- tetragonal ordered AlAs$_{0.5}$P$_{0.5}$ [P-4m2, no. 115], -1.5% [110] uniaxial strain, lateral dimensions fixed: PBE (remark: without LO-TO splitting) ω$_{max}$(Γ) 412 1/cm
- B20 cobalt monosilicide [P2$_{1}$3, no. 198]: rev-vdW-DF2 (remark: without LO-TO splitting) ω$_{max}$(Γ) 428 1/cm [observed: highest zone-centre phonon = 423.4 cm⁻¹ (B20 cubic, single crystal, 40 K, inelastic neutron scattering)]